First-principles data

* BeO (P42/mnm): DD-r²SCANH calculated band-gap energy 11.3 eV; vs experiment: BeO (wurtzite, P63mc): band gap 10.6 eV